Computed values

## ordered Ba0.5Sr0.5TiO3 (Pm), +0.75% [010] uniaxial strain
rigid-ion Morse (force field) results
remark: doubtful
volume per atom: 12.5 Å³ per atom

## Cu2CdO4 (I41/amd)
SevenNet-0 (machine-learned potential) results
volume per atom: 12.7 Å³ per atom

## NaBiO3 (R3c)
MACE-MPA-0 (machine-learned potential) results
volume per atom: 13.8 Å³ per atom
expt.: NaBiO3 (R-3): volume = 14.31 Å³/atom (diffraction)

## AlInGa4As6 (Cm), biaxial ε∥ = +1.2%, (001) plane
PBEsol results
volume per atom: 24.0 Å³ per atom

## FeCo2Pt (C2/m)
PET-OMat-S (machine-learned potential) results
volume per atom: 12.8 Å³ per atom

## Mg3MnTe4 (P-4m2), biaxial ε∥ = +2.25%, (001) plane
PBE results
volume per atom: 34.0 Å³ per atom

## ordered AlTa0.5Nb0.5O4 (Pnc2), biaxial ε∥ = +0.75%, (100) plane
MACE-MPA-0 (machine-learned potential) results
volume per atom: 10.5 Å³ per atom

## VNbSiN (R3m), at 4.5 GPa
PET-OMat-S (machine-learned potential) results
volume per atom: 12.5 Å³ per atom

## Mg2ZnO3 (C2/m), C2/m atomic arrangement with 50% mixed pairs
PBEsol results
volume per atom: 9.5 Å³ per atom

## MgZnSe2 (Cmmm)
SevenNet-l3i5 (machine-learned potential) results
volume per atom: 26.6 Å³ per atom

## Li2CuBi (Fm-3m)
PET-MAD-S 1.6 (machine-learned potential) results
volume per atom: 16.8 Å³ per atom

## face-centered cubic Co
PBE results
volume per atom: 10.9 Å³ per atom
expt.: volume = 11.17 Å³/atom (diffraction)

## VWN2 (Pmm2)
r²SCAN results
volume per atom: 9.4 Å³ per atom

## SrSbNO2 (I4/mcm)
LDA results
volume per atom: 13.0 Å³ per atom

## CoPt4Pd3Si8 (Pm), +1.2% [100] uniaxial strain
PBEsol results
volume per atom: 14.4 Å³ per atom

## Cd6Te5Se (P31m)
bond-order (force field) results
volume per atom: 32.9 Å³ per atom

## In2GaP3 (I-4m2), biaxial ε∥ = -3%, (001) plane
PBEsol results
volume per atom: 22.8 Å³ per atom

## ordered Ge0.5Si0.5O2 (P-3m1)
PBE results
volume per atom: 19.2 Å³ per atom

## cubic MoC, 3 GPa
PBEsol results
volume per atom: 10.1 Å³ per atom

## MgMn (Pm-3m)
LDA results
volume per atom: 15.3 Å³ per atom

## CaAgO2 (Cmme), +2.4% [001] uniaxial strain
PBEsol results
volume per atom: 13.2 Å³ per atom

## W3Mn (R-3m)
r²SCAN results
remark: doubtful
volume per atom: 14.9 Å³ per atom

## PbSi5C5Sn (P3m1)
MACE-MPA-0 (machine-learned potential) results
volume per atom: 14.3 Å³ per atom

## LiBaPrTeO6 (F-43m)
SevenNet-l3i5 (machine-learned potential) results
volume per atom: 13.1 Å³ per atom